When NaNCO in Cm is calculated with HSE06 (remark: doubtful: it includes the strain energy of another functional's geometry), the heat of formation is -0.92 eV atom⁻¹.
When nitronium nitrate (dinitrogen pentoxide) (at 2 GPa) is calculated with LMBJ, the calculated minimum direct band gap is 2.864 eV.
We ran r²SCAN+rVV10 on MoSe2Te2Ti in #156 (+0.8% biaxial strain in the (0001) plane) and found that its average volume per atom is 24.4 Å³ per atom.
We ran PET-OMat-S (machine-learned potential) on Pt2Ni3IrAl6 in Amm2 (remark: without LO-TO splitting) and found that its ω_max(Γ) is 391 cm⁻¹.
When KCN (potassium cyanide) in #160 (at 10 GPa) is calculated with PBEsol, the electron effective mass m* is 0.70 m_0.
We ran evGW0@PBEsol on Mo2SeTe7W2 in #156 (+2% uniaxial strain along [1-100]) and found that its calculated minimum direct band gap is 0.907 eV.
We ran HSE06 on manganese germanide (Mn3Ge) in #223 (remark: doubtful) and found that its B0 is 67 GPa. Experiment gives Mn3Ge (hexagonal, P63/mmc) a bulk modulus of 66 GPa (resonant ultrasound spectroscopy).
We ran PBEsol on a two-dimensional crystal of cadmium tin oxide (CdSn5O6) (+0.8% biaxial strain in its plane) and found that its calculated VBM–CBM gap is 1.66 eV.
We ran HSE06 on calcium titanium lead oxide (CaTiPb2O6) in #216 and found that its calculated VBM–CBM gap is 3.54 eV.
When the Ta-Nb-W-Mo compound TaNbWMo in #216 is calculated with PBEsol, the electronic density of states near the Fermi level (within about 0.2 eV) is 0.610 states/eV per atom, the average vF is 7.759 10⁵ m/s, the Voigt–Reuss–Hill shear modulus is 85.30 GPa, the E_Hill is 229.7 GPa, the elastic stiffness constant C11 is 401.1 GPa and the elastic stiffness constant C12 is 173.4 GPa. As measured, TaNbWMo (Im-3m) has a Young's modulus of 220 GPa (296 K, from compression stress-strain curve, compression test).
We ran AM05 on Al2GeTe in I-42d (at 4 GPa) and found that its calculated VBM–CBM gap is 0.90 eV.
We ran optB88-vdW on magnesium chromium vanadium sulfide (MgCr3VS8) in #160 and found that its calculated VBM–CBM gap is 0.39 eV.
When Cd6FNSiSn in #216 is calculated with vdW-DF3-opt1 (remark: doubtful), the electronic density of states near the Fermi level (within about 0.2 eV) is 0.342 states/eV per atom.
When tantalum niobium cobalt silicide (TaNbCo2Si4) in #115 is calculated with HSE06, the electronic density of states near the Fermi level (within about 0.2 eV) is 0.498 states/eV per atom.
We ran PET-OMat-S+D3(BJ) (machine-learned potential) on cinnabar-type mercuric oxide and found that its average volume per atom is 16.8 Å³ per atom. Measurements on HgO (Imm2) find a volume of 16.13 Å³/atom (diffraction).
We ran GAM on gold silicide (Au4Si) in #129 and found that its calculated VBM–CBM gap is 0.00 eV.
When quartz (silica) in #154 is calculated with r²SCAN, the average volume per atom is 12.6 Å³ per atom. In experiments on it, the volume is 12.56 Å³/atom (diffraction).
We ran SevenNet-0 (machine-learned potential) on LiO6OsSb2 in #146 and found that its average volume per atom is 13.4 Å³ per atom.
When BaMoSe3 in P63/mmc is calculated with r²SCAN, the total magnetic moment per atom is 0.30 μ_B/atom.
When GaInSe3TeZn in #1 (P1 order with 67% unlike pairs) is calculated with vdW-DF-cx, the directionally averaged hole effective mass (harmonic mean) is 0.325 m_0.
We ran PET-OMat-S (machine-learned potential) on the Sr-Mg-Ag-In compound SrMgAg2In2 in #164 (+1% biaxial strain in the (0001) plane) and found that its strain energy Es is 1.813 meV per atom and its mean in-plane normal stress in the tension-positive convention is 1.098 GPa.
We ran AM05 on the Mg-La-Pt compound MgLaPt in #12 (at 2 GPa) and found that its electronic density of states near the Fermi level (within about 0.2 eV) is 0.674 states/eV per atom.
We ran HSE06 on Cu2GeS3 (copper germanium sulfide) in #44 (remark: doubtful) and found that its calculated VBM–CBM gap is 0.70 eV. Experimentally, Cu2GeS3 (Cc) has a band gap of 1.59 eV (exciton photoluminescence).
When Cu in Fm-3m (+3% uniaxial strain along [001], other dimensions held) is calculated with EAM (force field), the strain energy Es is 5.548 meV per atom and the uniaxial stress (tension positive) is 4.975 GPa.
When GeMg2Se4 in #227 (+1.5% biaxial strain in the (001) plane) is calculated with PBEsol, the strain energy Es is 2.188 meV per atom and the mean in-plane normal stress in the tension-positive convention is 1.027 GPa.
When C12H12N2Te2 in #2 (+3% uniaxial strain along [001]) is calculated with r²SCAN+rVV10, the average volume per atom is 11.3 Å³ per atom. Measurements on unstrained C12H12N2Te2 (P-1) find a volume of 11.63 Å³/atom (93 K, diffraction).
When BaCaCu8As4 in C2/m is calculated with MACE-MPA-0 (machine-learned potential) (remark: without LO-TO splitting), the ω_max(Γ) is 222 cm⁻¹.
When XeF4 (xenon tetrafluoride) in #87 is calculated with PBEsol+D3(BJ) (remark: without LO-TO splitting), the ω_max(Γ) is 527 cm⁻¹.
We ran LDA on the Nb-Ru-Co-Pt compound NbRuCoPt in #47 (+3% biaxial strain in the (001) plane) and found that its electronic density of states near the Fermi level (within about 0.2 eV) is 0.941 states/eV per atom and its average vF is 3.137 10⁵ m/s.
When Se3Te2 in #9 (+2.4% biaxial strain in the (001) plane) is calculated with HSE06+D3(BJ), the calculated minimum direct band gap is 1.736 eV. When Te0.4Se0.6 (alloy, P3121) is measured, the band gap is 1.25 eV (film, transmittance and reflectance).
When V4Ni3 in P6/mmm is calculated with r²SCAN+rVV10, the heat of formation is -0.19 eV atom⁻¹.
We ran r²SCAN+SOC on the Ta-Hf-W compound Ta3Hf2W3 in #71 and found that its calculated VBM–CBM gap is 0.00 eV.